When Sb-site Si (Si(Sb)) (site 4 of 6) in indium gallium aluminum antimonide In2GaAl3Sb6 (space group Pm) (substituted fraction x = 1/24) is calculated with r2SCAN+rVV10, the computed widest gap near the Fermi level is 0.765 eV and the computed gap between filled and empty levels is 0.000 eV.
We ran HISS on Ga5Al2As3Sb4 (space group Imm2) and found that its computed widest gap near the Fermi level is 1.000 eV and its computed gap between filled and empty levels is 1.000 eV.
When Ti-site Hf (Hf(Ti)) in titanium vanadium oxide Ti2VO5 (space group C2/c) (substituted fraction x = 1/8) is calculated with DFT-HSE06, the computed widest gap near the Fermi level is 0.531 eV, the computed gap between filled and empty levels is 0.531 eV, the net spin moment of the cell is 12 μB and the largest spin moment on one atom is 2.133 μB.
As measured, undoped Si (orthorhombic o-Si24 (CAS zeolite type), Cmcm) has a band gap of 1.3 eV (quasidirect, approximate). We ran DFT-HSE06 on substitutional Te (Te(Si)) (site 2 of 3) in open-framework elemental silicon (Si24) (substituted fraction x = 1/36) and found that its computed widest gap near the Fermi level is 0.681 eV, its computed gap between filled and empty levels is 0.000 eV and its largest spin moment on one atom is 0.000 μB.
When I substituting for S (site 1 of 3) in Li5GaS4 (space group P21/m) (1 in 16) is calculated with DFT-r2SCAN, the computed widest gap near the Fermi level is 2.123 eV and the computed gap between filled and empty levels is 0.755 eV.
As measured, undoped Ta2O5 (phase not stated) has a band gap of 4.2 eV (300 K). When Ge substituting for O (site 1 of 3) in Ta2O5 (space group Pmmn) (5% Ge) is calculated with DFT-r2SCAN, the computed widest gap near the Fermi level is 1.157 eV and the computed gap between filled and empty levels is 0.849 eV.
We ran TASK on the indium aluminum arsenide In5AlAs6 (space group Pm) and found that its computed widest gap near the Fermi level is 0.970 eV and its computed gap between filled and empty levels is 0.970 eV.
When a neutral As vacancy (7-fold site) in Ba2SrAl2As4 (space group P-1) (36-atom cell) is calculated with DFT-r2SCAN, the computed widest gap near the Fermi level is 0.687 eV and the computed gap between filled and empty levels is 0.000 eV.
When P-site Te (Te(P)) (site 6 of 6) in indium gallium phosphide InGa2P3 (space group Pm) (substituted fraction x = 1/12) is calculated with HLE17, the computed widest gap near the Fermi level is 1.127 eV and the computed gap between filled and empty levels is 0.000 eV.
When a neutral vacancy on the F sublattice (V(F)) (site 1 of 6) in cesium tin gallium fluoride CsSnGaF6 (space group P1) (cell size N_atoms = 27) is calculated with DFT-HSE06, the computed widest gap near the Fermi level is 2.019 eV, the computed gap between filled and empty levels is 1.703 eV and the net spin moment of the cell is 1 μB.
We ran DD-RSH-CAM on Te-site Sb (Sb(Te)) (site 3 of 5) in ordered WSe0.75Te1.25 (space group P3m1) (substituted fraction x = 1/15) (remark: doubtful) and found that its computed widest gap near the Fermi level is 0.822 eV, its net spin moment of the cell is 0.500 μB and its largest spin moment on one atom is 0.095 μB.
When O-site Se (Se(O)) in rubidium silver oxide RbAgO2 (space group C2/c) (substituted fraction x = 1/16) is calculated with B3LYP, the computed widest gap near the Fermi level is 2.693 eV and the computed gap between filled and empty levels is 2.693 eV.
We ran DFT-HSE06 on a neutral Cs vacancy (11-fold site) in Cs2Sb (space group Pnma) (48-atom cell) and found that its computed widest gap near the Fermi level is 0.559 eV and its net spin moment of the cell is 1 μB.
When Hf substituting for Zr in ZrRhSb (space group F-43m) (1 in 8) is calculated with DSH, the computed widest gap near the Fermi level is 1.344 eV and the computed gap between filled and empty levels is 1.344 eV.
When aluminium orthovanadate (space group F-43m) is calculated with DFT-HSE06, the computed widest gap near the Fermi level is 5.072 eV and the computed gap between filled and empty levels is 5.072 eV.
We ran HISS on CdHg6ZnS8 (space group P-42m) and found that its computed widest gap near the Fermi level is 1.305 eV and its computed gap between filled and empty levels is 1.305 eV.
We ran DFT-HSE06 on a neutral Se antisite on the S site (Se(S)) (site 1 of 5) in S5SeTeZn7 (space group R3m) (cell size N_atoms = 42) and found that its computed widest gap near the Fermi level is 1.246 eV and its computed gap between filled and empty levels is 1.246 eV.
We ran DFT-HSE06 on the cesium gold tin sulfide Cs2Au2SnS4 (space group Fddd) and found that its computed widest gap near the Fermi level is 3.140 eV and its computed gap between filled and empty levels is 3.140 eV.
Measurements on Cu2ZnGeS4 (I-4) find a band gap of 2.25 eV (single crystal, spectroscopic ellipsometry at room temperature). When kesterite Cu2ZnGeS4 (space group I-4) is calculated with evGW@r2SCAN, the computed widest gap near the Fermi level is 1.506 eV and the computed gap between filled and empty levels is 1.506 eV.
When O-site N (N(O)) (4-fold site) in lanthanum zirconium oxide La4Zr3O12 (space group R-3) (substituted fraction x = 1/24) is calculated with DFT-PBEsol, the computed widest gap near the Fermi level is 2.592 eV and the computed gap between filled and empty levels is 0.273 eV.
Experiment gives undoped SrY2O4 (Pnma) a band gap of 6.1 eV (vacuum-ultraviolet reflectance). We ran HSE12s on Sr-site Ba (Ba(Sr)) in strontium yttrate (space group Cmcm) (substituted fraction x = 1/4) and found that its computed widest gap near the Fermi level is 4.881 eV and its computed gap between filled and empty levels is 4.881 eV.
Experiment gives Ba2In2O5 (Ima2) an optical gap of 2.94 eV (at an unstated temperature, by diffuse reflectance spectroscopy, on a polycrystal). We ran HISS on Ga substituting for In in Ba2In2O5 (space group C2/m) (1 in 8) (remark: doubtful: the cell isn't fully relaxed) and found that its computed widest gap near the Fermi level is 4.208 eV and its computed gap between filled and empty levels is 4.208 eV.
Experiment gives undoped La2O3 (P-3m1) a band gap of 6.0 eV (indirect, approximate). We ran B1WC on O-site Se (Se(O)) (6-fold site) in hexagonal lanthanum sesquioxide (substituted fraction x = 1/18) and found that its computed widest gap near the Fermi level is 4.603 eV and its computed gap between filled and empty levels is 4.603 eV.
Experimentally, undoped Cs2TeBr6 (Fm-3m) has an optical gap of 2.2 eV (optical). When Br-site S (S(Br)) in vacancy-ordered double perovskite cesium hexabromotellurate(IV) (substituted fraction x = 1/24) is calculated with DFT-HSE06, the computed widest gap near the Fermi level is 2.364 eV and the computed gap between filled and empty levels is 0.000 eV.